α-As2Te3 (C2/m): theory against experiment

Debye temperature: calculated: r2SCAN+rVV10 186 K | expt.: 179 K (polycrystal, calorimetric, low-temperature specific heat)
Highest zone-center phonon (calculated without LO-TO splitting): calculated: PET-OMat-S+D3(BJ) (machine-learned potential) 197.8 cm⁻¹; PET-MAD-S 1.6+D3(BJ) (machine-learned potential) 199.5 cm⁻¹; r2SCAN+D3(BJ) 203.8 cm⁻¹; r2SCAN+rVV10 203 cm⁻¹; DFT-LDA 193.5 cm⁻¹; rVV10 180.7 cm⁻¹; SevenNet-l3i5+D3(BJ) (machine-learned potential) 184.4 cm⁻¹; HSE06+D3 214.1 cm⁻¹ | expt.: 200 cm⁻¹ (alpha, monoclinic, powder, 300 K, Raman spectroscopy)